First-principles data

crystal & space group & case & method & remark & result & experimental value \\
\hline
CoPdGe2 & Pmc2_1 & - & r2SCAN & - & ΔH_f -0.25 eV/atom & - \\
Li3DyPd8Sn4(101) surface & P4/mmm & - & r2SCAN & - & surface energy per unit area 1.06 J m-2 & - \\
Ag2HgSnSe3S & Cm & - & the study of doping limits (r²SCAN+rVV10, against HSE06's band edges) & - & n-type Fermi-level pinning position below the conduction band edge -0.108 eV; p-type dopability limit above the valence band edge 0.27 eV & - \\
Hf3Cu4 & I4/mmm & (110) surface & r2SCAN & - & surface energy per unit area 1.83 J m-2 & - \\
Y2Hf2O5Se2 & I4/mmm & - & r²SCAN+rVV10 & - & G 57 GPa; Young modulus 149 GPa & - \\
Tl2HgCl8 & C2/m & - & r²SCAN+rVV10 & - & ΔH_f -0.89 eV/atom & - \\
FeTe2 & Pa-3 & - & r2SCAN & - & average volume per atom 24.7 Å³ per atom & FeTe2 (Pnnm): volume 21.44 Å³/atom (diffraction) \\
double perovskite LiLa2ReO6 & - & - & r²SCAN+rVV10 & - & crystallographic density D_x 7.66 g/cm3; decomposition energy (negative if stable) 23 meV atom⁻¹; energy of cohesion 6.43 eV/atom & - \\
InGa8Al7As8P8 & P1 & - & r²SCANh & - & ΔH_f -0.57 eV/atom & - \\
InTaO3 & C2/m & - & r2SCAN & - & separation between the self-trapped electron level and the bottom of the conduction band 1.12 eV; self-trapping energy of the electron polaron 0.37 eV & - \\
Hf2MoIn & Fm-3m & - & r2SCAN & - & crystallographic density D_x 11.97 g/cm3; decomposition energy (negative if stable) 120 meV atom⁻¹; energy of cohesion 5.34 eV/atom; DOS at the Fermi level 0.52 per eV per atom & - \\
SrV10O15 & Cmce & neutral vanadium vacancy, μ_V at the V-rich limit & r²SCAN+U & - & defect formation enthalpy ΔH_f 1.59 eV & - \\
Hf2CoPd & Fm-3m & (110) surface & RPBE & - & RPBE-calculated adsorption energy E_ads for CO -1.84 eV & - \\
Sc4Tc6Si8C & P1 & treated as non-magnetic & r2SCAN & - & ΔH_f -0.70 eV/atom & - \\
TaWNi6 & Pmm2 & (001) surface & RPBE & - & H adsorption energy (RPBE) -0.50 eV & - \\
LiNb36B24 & P4/m & treated as non-magnetic & r2SCAN & - & ΔH_f -0.60 eV/atom & - \\
Hf5Sn3 & P63/mcm & (21-30) surface & r2SCAN & - & work function 4.49 eV & - \\
MgZr2O5(110) surface & Cmcm & - & r2SCAN & - & surface energy per unit area 0.94 J m-2 & - \\
Ca3TeO6 & P21/c & - & DD-r²SCANH with spin-orbit coupling & - & theoretical electronic band gap 7.10 eV & - \\
Ba2Zr3S8(100) surface & C2/m & - & r²SCAN+rVV10 & - & surface energy per unit area 0.37 J m-2 & - \\
SrMg5Pt2 & Immm & - & r²SCAN+rVV10 & - & theoretical electronic band gap 0.00 eV & - \\
Mg3MoN4 & Pmn2_1 & - & an optimally tuned hybrid (PBE-based) & - & tuned short-range exact-exchange admixture 18.1 %; quadratic spread of the Wannier function used to tune the functional 1.67 Å² & - \\
Rb2Hf3Te6 & C2/m & - & r²SCAN+rVV10 & - & net spin moment 0.00 μB per atom & - \\
Mn4Si7 & P-4c2 & (110) surface, no spin & PBEsol & may be polar & surface energy per unit area 2.58 J m-2 & - \\